Calculated properties

We ran HSE06@PBE on CdHgZn2Te4 [#82] (+2.25% uniaxial strain along [110]) and found that its computed band gap Eg is 1.25 eV.

When Sc3In2Al3N8 [C2/m] (C2/m order with 33% unlike pairs) is calculated with PBE, the computed band gap Eg is 1.24 eV.

When ScIn3Ga2As6 [#8] is calculated with r2SCAN+rVV10, the computed band gap Eg is 0.60 eV.

When Nb3RuCN2 [I4mm] is calculated with r2SCAN, the computed band gap Eg is 0.00 eV.

We ran LDA on PbSnBi2 [#187] and found that its computed band gap Eg is 0.00 eV.

When Li2SnMoO6 [#148] (-3% biaxial strain in the (0001) plane) is calculated with HSE06, the computed band gap Eg is 3.77 eV.

As measured, KBr (NaCl structure, Fm-3m) has a band gap of 7.49 eV. We ran PBE on KBr [Pm-3m] and found that its computed band gap Eg is 3.91 eV.

When MgCaO2 [#166] is calculated with WC, the computed band gap Eg is 4.26 eV.

As measured, Cd0.5Zn0.5S0.5Se0.5 (wurtzite, P63mc) has a band gap of 2.45 eV (film, 300 K, optical transmission). When CdZnSSe [#156] (-1.6% uniaxial strain along [0001]) is calculated with HSE06@PBE, the computed band gap Eg is 1.63 eV.

We ran LAK on MoGeHf [#107] and found that its computed band gap Eg is 0.00 eV.

When SiCO4 [P2] (-3.6% biaxial strain in the (010) plane) is calculated with PBEsol, the computed band gap Eg is 6.61 eV.

Experimentally, unstrained CdIn2Se4 (P-42m) has a band gap of 1.55 eV (photocurrent spectral response in a photoelectrochemical cell). We ran PBEsol on cadmium indium selenide [#111] (-3.6% uniaxial strain along [100], other dimensions held) and found that its computed band gap Eg is 0.90 eV.

As measured, Mo0.5W0.5Se2 (monolayer, P63/mmc) has an optical gap of 1.57 eV (monolayer, 300 K, photoluminescence). We ran GFN1-xTB (tight binding) on WMoSe4 [P-3m1] and found that its computed band gap Eg is 0.98 eV.

When PbCd5S2Se4 [Cm] (+1.5% uniaxial strain along [010]) is calculated with PBE0, the computed band gap Eg is 2.13 eV.

We ran HSE06 on Na3LiFe4Se8 [#1] and found that its computed band gap Eg is 2.18 eV.

We ran PBE+D3(BJ) on Ga2B3N4As [#160] (+1.2% biaxial strain in the (0001) plane) and found that its computed band gap Eg is 0.00 eV.

We ran HSE06 on GeSi7 [#25] (+4.5% shear strain between [100] and [010]) and found that its computed band gap Eg is 0.80 eV.

Measurements on MoSSe (Janus 1H monolayer, P3m1) find an optical gap of 1.75 eV (monolayer, 77 K, photoluminescence). We ran HSE06@PBE on MoSSe [#187] (-0.8% uniaxial strain along [1-100]) and found that its computed band gap Eg is 1.20 eV.

We ran HSE03 on BaSrZr2O6 [#44] (at 20 GPa) and found that its computed band gap Eg is 5.07 eV.

When HgZnS2 [#156] (at 8 GPa) is calculated with PBEsol, the computed band gap Eg is 0.00 eV.

We ran PBE+D3(BJ) on TaMoS2Se2 [#156] (at 4.5 GPa) and found that its computed band gap Eg is 0.00 eV.

We ran PBE0@PBE on 3R-molybdenum disulfide (at 0.5 GPa) and found that its computed band gap Eg is 1.84 eV.

When ZrNbN2 [#123] (-3% biaxial strain in the (001) plane) is calculated with PBE, the computed band gap Eg is 0.00 eV.

We ran HSE06@PBE on Cs4ZnCl6 [#229] (-3% uniaxial strain along [001]) and found that its computed band gap Eg is 5.24 eV.

When a sheet of In2TeSe is calculated with HSE06, the computed band gap Eg is 2.06 eV.

When YSeH [P-6m2] (+1% biaxial strain in the (0001) plane) is calculated with GW (G₀W₀@LDA), the computed band gap Eg is 2.17 eV.

When Sr2HfZrO6 [#87] is calculated with HSE06@PBE, the computed band gap Eg is 5.65 eV.

When Al3P2As [P3m1] (+1.5% uniaxial strain along [0001]) is calculated with GW (G₀W₀@PBE), the computed band gap Eg is 1.87 eV.

We ran r2SCAN on HfSi5N8 [I-4] and found that its computed band gap Eg is 3.96 eV.

When Ti3N2O3 [#8] (+1% biaxial strain in the (010) plane) is calculated with HSEsol, the computed band gap Eg is 2.69 eV.

As measured, unstrained BaTiO3 (tetragonal, P4mm) has a band gap of 3.3 eV. We ran GW (G₀W₀@PBE) on BaTiO3 [Amm2] (-0.8% biaxial strain in the (001) plane) (remark: doubtful: the step to a band edge, which was taken from another method's bands, may not hold here) and found that its computed band gap Eg is 3.71 eV.

Experimentally, unstrained InP (cubic (-43m), F-43m) has a band gap of 1.35 eV. We ran GW (G₀W₀@PBE) on indium phosphide (+1.2% biaxial strain in the (110) plane) and found that its computed band gap Eg is 0.76 eV.